Simulation summary

rhombohedral NbTe2 [R3m, #160] by r²SCAN+rVV10 -> lowest Γ-point phonon frequency excluding acoustic modes (imaginary reported as negative) 100.0 1/cm
orthorhombic Co5RuTaTi [Pmm2, #25], under biaxial strain of +2% in the (100) plane by WC -> computed energy band gap 0.00 eV
orthorhombic SnFeBa2O6 [Pmmm, #47] by DFT (PBEsol) -> atomic volume 13.2 Å^3/atom
tetragonal NbZrPb2O6 [P4/mmm, #123] by SevenNet-0 (machine-learned potential) (remark: without LO-TO splitting) -> top zone-centre optical mode 592 1/cm
α-quartz SiO2 [P3221], at 20 GPa by DFT (PBE) -> relative volume variation -26.12 %
monoclinic Ti2ZrHfO8 [C2/m, #12], -0.75% [001] uniaxial strain by CHGNet 0.3.0 (machine-learned potential) -> atomic volume 11.8 Å^3/atom
tetragonal NbVO4 [I-4m2, #119], alternating spin-up and spin-down (110) planes by DFT (PBE) (remark: doubtful: it includes the strain energy of another functional's geometry) -> ΔE with respect to the FM-initialized state 165.8 meV per V atom
trigonal Ta2Zr3 [P3m1, #156] by EAM (force field) (remark: doubtful: it relaxed to a cell whose proportions differ from the given one's by over 8%; without LO-TO splitting) -> top zone-centre optical mode 191 1/cm
L10 NbIr by DFT (PBEsol) -> atomic volume 15.6 Å^3/atom [observed: volume 15.66 Å³/atom (diffraction)]
trigonal Zn2CdO3 [P3m1, #156] by DFT-LDA -> G_Hill 29.31 GPa, Hill-averaged Young's modulus 82.19 GPa, elastic tensor component C11 182.9 GPa, elastic tensor component C12 109.1 GPa, elastic tensor component C13 110.4 GPa, elastic tensor component C33 249.1 GPa
Pd2In [P63/mmc] by r2SCAN meta-GGA -> density ρ 10.84 g/cm3, average nearest-neighbor distance ⟨dNN⟩ 2.685 angstrom, unit-cell edge length a 4.542 angstrom, cell length c 5.619 angstrom, mean bond length between the In site and its 3 nearest neighbours 2.622 angstrom
orthorhombic In2ZnSe4 [Fmm2, #42] by SevenNet-0+D3(BJ) (machine-learned potential) -> atomic volume 26.9 Å^3/atom [observed: In2ZnSe4 (I-4): volume 26.60 Å³/atom (diffraction)]